- HfWTi$_{2}$Si$_{4}$ (Pm, monoclinic): PET-OMAD-S (machine-learned potential) B$_{0}$ 165 GPa
- BAs (P$\bar{6}$m2, hexagonal): rev-vdW-DF2 G$_{VRH}$ 38.89 GPa, polycrystalline Young's modulus (Hill) 96.02 GPa, C$_{11}$ 336.0 GPa, C$_{12}$ 97.93 GPa, C$_{13}$ -0.16 GPa [measured: BAs (cubic, F-43m): shear modulus 128 GPa, Young's modulus 388 GPa (single crystal)]
- Zn$_{3}$InScO$_{6}$ (R3m, rhombohedral), +1% [11$\bar{2}$0] uniaxial strain: r²SCAN unit cell dimension a 3.384 Å, lattice parameter c 41.58 Å, crystallographic density D$_{x}$ 5.418 g cm⁻³, average nearest-neighbor distance 1.993 Å, minimum first-shell coordination distance d$_{min}$ of Zn 1.937 Å, largest Zn–ligand distance in the first coordination shell 2.051 Å
- LiRhAl2 (Fm-3m): PET-OMat-S (machine-learned potential) average volume per atom 13.7 Å³ per atom [measured: volume 13.35 Å³/atom (diffraction)]